Calculated properties

Formula  Space group  Case  Theory  Remark  Result  experimental value
Ca2PI  R3m  -  r2SCAN  -  E_form -1.64 eV/atom  -
AgZn2Nb  P4/mmm  -  LDA  -  E_form -0.09 eV/atom  -
InTlNa2Br4  P2/m  +3% strain along the [100] axis, no transverse cell relaxation  PBEsol  -  strain energy E_s 2.319 meV per atom; tension-positive uniaxial stress 0.788 GPa  -
Zn2Al3GaO8  R-3m  -  PBEsol  -  G_H 97.71 GPa; Young's modulus (Voigt–Reuss–Hill average) 251.7 GPa; max. Γ phonon freq. (computed cell) 731.5 cm-1; formation energy referenced to the Fd-3m phases of ZnGa2O4 and ZnAl2O4 5.363 meV per atom; polycrystalline Poisson's ratio ν (Hill average) 0.288; polycrystalline P-wave velocity 8.087 km/s  -
ZnPd2Sc3  P4/mmm  -  PET-OMat-S (machine-learned potential)  without LO-TO splitting  highest optical phonon frequency at Γ 243 cm-1  -
BaAuCdGe2  I-4m2  -  PET-OMat-S (machine-learned potential)  -  bulk modulus K 54 GPa  -
trigonal lithium metaniobate  -  at a pressure of 6 GPa  r2SCAN  -  (V − V_0)/V_0 -4.413 %  -
Ba6STeSe4  C2/m  -  SOGGA11  -  calculated electronic band gap 2.37 eV  -
Sn2CsF5  I4/mmm  -  WC  -  harmonic mean of the directional hole effective masses 0.941 m_0; G_H 16.48 GPa; Young's modulus (Voigt–Reuss–Hill average) 43.20 GPa; c11 107.3 GPa; c12 35.75 GPa  -
Al3WTi2  R-3m  -  PBEsol  -  resistivity ρ at 300 K 49.9 uOhm cm  -
MnP-type WP  Pnma  +2% uniaxial strain along [100]  LDA  -  electronic density of states near the Fermi level (within about 0.2 eV) 0.446 states/eV per atom  -
PtTi2  I4/mmm  -  LDA  -  electronic density of states near the Fermi level (within about 0.2 eV) 0.631 states/eV per atom; average Fermi velocity 4.485 10⁵ m/s; Drude ħω_p (rms average over x, y and z) 5.068 eV; intraband plasma frequency ω_p (E ∥ ab) 5.411 eV; intraband plasma energy for polarisation parallel to the c axis 4.301 eV; orientation-averaged ρλ product 10.46 10⁻¹⁶ Ω m²  -
Cu2Bi2O2SSe  P4mm  -2.4% uniaxial strain along [001]  r2SCAN+D4  -  average volume per atom 16.3 Å³ per atom  -
ordered GaP0.25Sb0.75  Cm  (001)-plane biaxial strain: -1.6%  CHGNet 0.3.0 (machine-learned potential)  -  frequency of the lowest Γ-point optical mode (negative values denote imaginary frequencies) 35.14 cm-1  -
HgCd4S4Te  Imm2  biaxially strained by +2% in the (001) plane, cell otherwise fixed  PET-OMat-S (machine-learned potential)  without LO-TO splitting  highest optical phonon frequency at Γ 243 cm-1  -
KLiMgTe2  I-4m2  -  HSE06  -  average volume per atom 31.1 Å³ per atom  -
Ba2SeH2  I4/mmm  (100)-plane biaxial strain: +0.5%  r2SCAN  without LO-TO splitting  highest optical phonon frequency at Γ 850 cm-1  -
carborundum (SiC)  C2/m  -2.4% uniaxial deformation along [100]  HSE06  -  average volume per atom 10.5 Å³ per atom  unstrained SiC (R3m): volume 10.36 Å³/atom (diffraction)
hexagonal-diamond germanium  P6_3/mmc  sheared by +4.5% between the [0001] and [11-20] axes  rSCAN  -  strain energy E_s 6.369 meV per atom; σ_shear 1.957 GPa  -
K3HCl2  P-3m1  -1.5% uniaxial deformation along [11-20]  M05  -  calculated lowest direct band-gap energy E_dir 6.228 eV  -
Ca2AuIn3  Cm  -  BEEF-vdW  -  calculated electronic band gap 0.00 eV  -
Sn3ZrO8  Pmmm  -  LDA  doubtful: it includes the strain energy of another functional's geometry  E_form -2.37 eV/atom  -
IrWTa2  Fm-3m  -  SevenNet-0 (machine-learned potential)  -  frequency of the lowest Γ-point optical mode (negative values denote imaginary frequencies) 42.15 cm-1  -
Ni2LiP2  I4/mmm  (001)-plane biaxial strain: +3%  HSE06  -  calculated electronic band gap 0.00 eV  -